DFT results

rocksalt tin(II) sulfide (space group Fm-3m, no. 225) by LDA+SOC => calculated direct gap Eg,dir 0.219 eV; vs experiment: SnS (orthorhombic puckered-layer (Pmcn), Pnma): smallest direct gap 1.28 eV (300 K, polarized reflection/transmission)
GaAsSe2Te, sheet by DFT (PBEsol) => average nearest-neighbor distance 2.662 Å, thickness t measured between outermost atomic centres 6.286 Å, a-axis lattice constant 3.806 Å, mean distance d_avg of the 6 nearest atoms from the Ga site 2.647 Å
NbRh3 (space group Pm-3m, no. 221) by CHGNet 0.3.0 (machine-learned potential) => cell volume per atom 15 Å^3/atom; vs experiment: volume 14.43 Å³/atom (diffraction)
AlGaSb2 (space group P3m1, no. 156) by r2SCAN meta-GGA => mass density 4.833 g/cm3, average nearest-neighbor distance 2.665 Å, a-axis lattice constant 4.344 Å, unit cell dimension c 28.62 Å, mean distance d_avg of the 4 nearest atoms from the Sb site 2.668 Å
AlGa2P2Sb (space group P3m1, no. 156) by WC => cell volume per atom 23 Å^3/atom
BiCl2CuSe (space group Cmcm, no. 63), +2.4% biaxial strain in the (001) plane by PBEsol+D3(BJ) => calculated Eg 0.5 eV; vs experiment: unstrained BiCl2CuSe (Pnma): band gap 1.33 eV (powder, 300 K, diffuse reflectance)
FeMn7Ni8 (space group Fmmm, no. 69) by PET-OMat-S (machine-learned potential) => E_form 0.0 eV/atom
HgPbTe2 (space group P-4m2, no. 115) by DFT (PBE) => mass density 6.449 g/cm3, average nearest-neighbor distance 2.968 Å, a-axis lattice constant 4.882 Å, unit cell dimension c 7.163 Å, mean distance d_avg of the 4 nearest atoms from the Pb site 3.161 Å